1. CoNi8 (I4/mmm), Pd substituting for Ni (next to 1 Co and 11 Ni), 1 in 24: PBEsol DOS near E_F (about ±0.4 eV) 1.366 states/eV per atom, degree of spin polarisation around E_F -67.88 %, cell spin magnetic moment 19.8 Bohr magnetons, largest on-site spin moment 1.814 Bohr magnetons
2. (010) Y2RhSi2 surface (C2/m), 4.2 Å thick: HSE06 (remark: doubtful: it includes the strain energy of another functional's geometry) surface energy 1.70 J/m²
3. (100) Sc2Cu2Zn3 surface (C2/m), 12.5 Å thick: vdW-DF3-opt1 WF 3.69 eV
4. Hf4MoPd (P4/mmm), (110) surface, 9.4 Å film: PBEsol+DMFT largest lasting magnetic moment of any d shell in the paramagnetic regime 0.277 Bohr magnetons, maximum instantaneous local moment of a d shell 1.800 Bohr magnetons, quasiparticle mass enhancement 1.060
5. Mg4Ag6InHg (P2/m): r2SCAN volume per atom 18.4 Å³ per atom
6. TiRu4Al3 (I4/mmm), neutral aluminum vacancy (site 2 of 2), periodic cell with 32 atoms: PBEsol DOS near E_F (about ±0.4 eV) 0.772 states/eV per atom
7. Hf4V3Fe3W2 (R-3m): BEEF-vdW (remark: doubtful: it includes the strain energy of another functional's geometry) heat of formation -0.14 eV per atom
8. ordered WSTe0.75Se0.25 (Cm): r2SCAN+D3(BJ) (remark: doubtful: the gap is so narrow that the bands may be inverted) harmonic mean of the directional hole effective masses 1.159 m0
9. ordered Cd0.5Zn0.5S (P-4m2): evGW@r2SCAN calculated largest gap near E_F 2.680 eV, calculated occupied-unoccupied gap 2.680 eV
10. zircon ScVO4, tellurium dopant on a scandium site, on 1 of 8 sublattice sites: CAM-B3LYP calculated largest gap near E_F 5.883 eV, calculated occupied-unoccupied gap 5.883 eV, cell spin magnetic moment 1 Bohr magnetons, largest on-site spin moment 0.738 Bohr magnetons [experiment: undoped ScVO4 (I41/amd): optical gap 3.49 eV (77 K, lowest band of the luminescence excitation spectrum)]
11. La2AuP2O (C2/m): MACE-MPA-0 (machine-learned potential) volume per atom 21.1 Å³ per atom
12. CdHg4STe4 (Imm2), (100) surface, 9.0 Å film: r2SCAN nearest-neighbor distance averaged over all atoms 2.685 Å, extent of the slab's atomic coordinates along the surface normal 7.579 Å, minimum distance between any two atoms 2.496 Å
13. Cs2GeCl5I (I4mm): r2SCAN harmonic mean of the directional hole effective masses 1.150 m0, G_H 6.48 GPa, Young's modulus (Voigt–Reuss–Hill average) 16.41 GPa, C11 22.29 GPa, C12 6.49 GPa, C13 8.68 GPa
14. (010) Sc2PdCuAl4 surface (Amm2), 10.3 Å thick: PBEsol DOS near E_F (about ±0.2 eV) 0.502 states/eV per atom
15. MoVS4 (Cm): rVV10 heat of formation -0.96 eV per atom
16. ordered Sc0.25In0.5Al0.25N (Amm2): HSE06 calculated largest gap near E_F 2.378 eV, calculated occupied-unoccupied gap 2.378 eV
17. Pd3Ni3Ag2Sn4 (P2/m), neutral Ag vacancy (site 2 of 2), 24-atom cell: r2SCAN+rVV10 DOS near E_F (about ±0.4 eV) 0.399 states/eV per atom
18. Ta2MoAlN2 (P4/nmm), neutral tantalum vacancy (site 2 of 2), 48-atom supercell, elemental reference states: PBEsol (remark: doubtful) formation enthalpy 0.02 eV
19. TiMo5PtAl (Pmm2), neutral Mo-on-Pt antisite, 32-atom cell, from the pure elements: r2SCAN+SOC (remark: doubtful: it includes the strain energy of another functional's geometry) formation enthalpy 1.13 eV
20. In2GaP3 (R3): HISS calculated largest gap near E_F 1.875 eV, calculated occupied-unoccupied gap 1.875 eV
21. lacroixite (NaAlPO4F), neutral fluorine vacancy, periodic cell with 48 atoms: DSH calculated occupied-unoccupied gap 4.427 eV, cell spin magnetic moment 1 Bohr magnetons, largest on-site spin moment 0.048 Bohr magnetons
22. Bi2InSe4I (C2/m), neutral Se-on-Bi antisite, 24-atom cell, from the pure elements: r2SCAN-L (remark: doubtful: it includes the strain energy of another functional's geometry) formation enthalpy 2.32 eV
23. ordered In0.5Ga1.5NSb (Cm): r2SCAN volume per atom 19.8 Å³ per atom
24. HfZrAg (I4mm), (100) surface, 6.4 Å film: HSE06 WF 3.33 eV
25. HgZnTe2 (Pmn21), Sb substituting for Te (next to 3 Hg and 1 Zn), 1 in 16: PBEsol substitutional energy 0.95 eV
26. Y2Sc3In3N8 (Cmm2), neutral Sc vacancy (site 1 of 2), 32-atom cell, from the pure elements: LDA (remark: doubtful: it includes the strain energy of another functional's geometry) formation enthalpy 9.30 eV
27. Zr2Ir3Ni3 (Pmmm): PBEsol bulk elastic modulus 240 GPa
28. LaZnGa3 (I4mm), germanium dopant on a gallium site (5-fold site), on 1 of 15 sublattice sites: PBEsol substitutional energy 0.28 eV
29. YNbN2 (P63/mmc), zirconium dopant on a niobium site, on 1 of 8 sublattice sites: HSE06 (remark: doubtful: it includes the strain energy of another functional's geometry) substitutional energy -0.66 eV
30. Cu2SnS2Se (Cmc21), (110) surface, 17.3 Å film: HLE17 ionization potential 6.28 eV
31. RbAgO2 (Cmcm): PBEsol heat of formation -0.75 eV per atom
32. Cu3Nb2O8 (P-1), lutetium dopant on a niobium site, on 1 of 4 sublattice sites: PBEsol (remark: not the ground state) largest on-site spin moment 0.559 Bohr magnetons